DFT results

HSE06+D3 predicts that a sheet of copper aluminium ditelluride in Pm (1 layer) (remark: doubtful) has an electron affinity of 3.27 eV.
DFT-HSE06 predicts that the Ca2Pt2Pd2P3(100) surface in I-4m2 (6.1 Å film) (remark: doubtful: it includes the strain energy of another functional's geometry) has a surface energy of 1.29 J/m2.
HISS predicts that In4AlP2Sb3 in Cm has a calculated smallest direct gap of 0.879 eV.
SG4 gives Hf5Fe4Zn in P4/mmm (remark: doubtful) a density of states within about 0.2 eV of the Fermi level of 0.457 states/eV per atom.
HLE17 predicts that SrPbSn2O6 in I-42m has a hole mass (harmonic mean over directions) of 1.755 m_e.
DFT-PBEsol gives PtIBrCl in C2 (remark: doubtful) a hole mass (harmonic mean over directions) of 2.813 m_e.
rev-vdW-DF2 gives Ag incorporated on the Rh sublattice (Ag_Rh) (next to 8 Cu and 4 Rh) in Rh3Cu4 in I4/mmm (16.7% Ag) a density of states within about 0.4 eV of the Fermi level of 0.779 states/eV per atom.
r2SCAN+SOC predicts that La6Sc3Pd2Ir10Sb9 in C2 (middle pair) (remark: doubtful: it includes the strain energy of another functional's geometry) has an interaction energy of the pair (negative for attraction) of 0.056 eV.
r2SCAN+rVV10 gives the (100) surface of Ru4FeIr4 in I4/mmm (8.0 Å film) a density of states within about 0.2 eV of the Fermi level of 1.090 states/eV per atom, a spin polarisation near the Fermi level of -7.85 % and a largest spin moment on one atom of 3.200 μB.
r2SCAN+rVV10 gives the TiCo(100) surface in Pnma (7.8 Å film) a density of states within about 0.2 eV of the Fermi level of 0.837 states/eV per atom.
v2-sregTM predicts that Sn incorporated on the Ga sublattice (Sn_Ga) in Ca2InGaN2 in P4mm (1 in 4) (remark: doubtful) has a density of states within about 0.4 eV of the Fermi level of 0.111 states/eV per atom.
PET-OMAD-S (machine-learned potential) predicts that Sc incorporated on the Ta sublattice (Sc_Ta) in TaNi5 in Cmmm (1 in 6) has a substitution energy of -0.01 eV.
DFT-PBEsol gives ScFeO3 in Pnma a density of states within about 0.4 eV of the Fermi level of 0.503 states/eV per atom, a spin polarisation near the Fermi level of -88.01 % and a largest spin moment on one atom of 0.851 μB. In the lab, ScFeO3 (R3c) shows an ordered moment of 3.71 μB (for Fe, roughly, at 5 K).
DFT-HSE06 predicts that CoNi3Cu10 in C2 (remark: doubtful: it includes the strain energy of another functional's geometry) has an energy of mixing from Co2Cu5 and Ni2Cu5 in the Immm structure of -22.08 meV/atom.
r2SCAN+D3(BJ) gives the α-quartz germanium(IV) oxide(10-11) surface (3.4 Å film) a calculated band gap of 1.53 eV. As measured, bulk GeO2 (hexagonal, quartz type, P3121) has a band gap of 6.6 eV.
DFT-r2SCAN predicts that Mn incorporated on the Sn sublattice (Mn_Sn) in D019 Ti3Sn in P63/mmc (25% Mn) (remark: doubtful: the cells may be in different spin or electronic states, so their differences needn't come from the stated change) has a lattice constant a of 5.858 Å, a lattice constant c of 4.778 Å, a mean distance from the doped site to its 12 nearest neighbours of 2.921 Å and a change in volume per atom of -0.446 %.
r2SCAN50 predicts that Ga6Al9As2P10Sb3 in P1 (far pair) has a calculated widest gap near the Fermi level of 3.446 eV and a calculated gap between filled and empty levels of 3.446 eV.
r2SCAN+D3(BJ) gives a sheet of ZrBrCl in R3m (2 layers) a hole mass (harmonic mean over directions) of 0.451 m_e.
rev-vdW-DF2 predicts that Ti2Se in C2/m (remark: doubtful: it includes the strain energy of another functional's geometry) has a formation energy of -0.82 eV/atom.
DFT-HSE06 gives the (100) surface of Cu2NiAsS4 in I-42m (5.2 Å film) a work function of 5.35 eV.
DFT-r2SCAN predicts that a neutral C interstitial (C_i) in Ba2MgCu3As4 in P-4m2 (30-atom cell) has a largest shift of a host atom of 0.605 Å.
DFT-PBEsol predicts that a (001) film of Y3Ag8 (about 11 Å thick ({210} on the underlying cubic axes), with Au for the outermost Ag) has a work function of 4.16 eV.
DFT-r2SCAN predicts that Cs2KInF4 in Cm has a density of 4.133 g/cm³, a mean distance to the nearest neighbour of 2.538 Å, a lattice constant a of 8.141 Å, a lattice constant b of 8.570 Å, a lattice constant c of 5.710 Å and a β of the conventional cell of 90.17 °.
DFT-r2SCAN predicts that YBiO4 in P2/c (remark: doubtful) has a hole mass (harmonic mean over directions) of 2.467 m_e.